| formula | space group | theory | formation energy from the elements [eV per atom] | observed |
|---|---|---|---|---|
| Th2Se5 | Pbcn | r²SCAN+D4 | -1.80 | - |
| KAsSe2 | Cc | rev-vdW-DF2 | -0.61 | - |
| β-Ge3N4 | P63/m | DFT (LDA) | -0.34 | Ge3N4 (phase not stated): formation enthalpy -65.3 kJ/mol, or -0.0967 eV/atom (298 K) |
| chalcopyrite ZnGeP2 | I-42d | rev-vdW-DF2 | -0.22 | formation enthalpy -96.7 kJ/mol |
| NbNi3 | Pmmn | r²SCAN+rVV10 | -0.28 | formation enthalpy -130 kJ/mol, or -0.33 eV per atom (give or take 0.049, by calorimetry) |
| hexagonal WC | - | r²SCAN+rVV10 | -0.21 | formation enthalpy -38.1 kJ/mol (hexagonal, 298 K, error above 10%) |
| EuIr2Si2 | I4/mmm | rev-vdW-DF2 | -0.97 | - |
| B2 LuIr | - | DFT-PBEsol | -0.87 | formation enthalpy -171 kJ/mol, or -0.886 eV/atom (298 K, high temperature calorimetry) |
| GdAgGe | P-62m | vdW-DF2 | -0.54 | - |
| La4FeSb2S10 | Pbcm | DFT (LDA) | -1.49 | - |
| Zr5Sn3 | P63/mcm | revPBE | -0.54 | formation enthalpy -570 kJ/mol |
| NiAs-type PtPb | - | LAK | -0.24 | formation enthalpy -69 kJ/mol (give or take 0.034, by direct synthesis calorimetry) |
| ZrB12 | Fm-3m | BEEF-vdW | -0.23 | - |
| chalcopyrite ZnSnAs2 | - | B3LYP | -0.26 | formation enthalpy -58.6 kJ/mol |
| AsI3 | R-3 | DFT-r2SCAN | -0.21 | formation enthalpy -58.2 kJ/mol (D0_5, trigonal, 298 K) |
| IrGe | Pnma | r²SCAN+rVV10, corrected for spin-orbit coupling | -0.31 | formation enthalpy -66.2 kJ/mol (by direct synthesis calorimetry) |
| wurtzite BeO | P63mc | DFT-PBE | -2.72 | formation enthalpy -609.4 kJ/mol (bromellite, 298.15 K) |
| tetragonal TiBe12 | - | HSEsol | -0.15 | - |
| B33 HfPt | Cmcm | vdW-DF-cx | -1.13 | formation enthalpy -226 kJ/mol (experimental value quoted from Gachon et al.) |
| Zn3P2S8 | P-4n2 | LAK | -0.64 | - |
| CrBr3 | R-3 | rev-vdW-DF2 | -0.79 | formation enthalpy -432.6 kJ/mol, or -1.121 eV/atom (298.15 K) |
| InVO4 | Cmcm | SCAN | -2.29 | - |
| B1 KF | - | BLYP | -2.83 | formation enthalpy -568.5 kJ/mol (298 K, NIST-JANAF thermochemical tables) |
| Pb2O3 | P21/c | SCAN | -0.98 | formation enthalpy -491.7 kJ/mol, or -1.019 eV/atom (298 K) |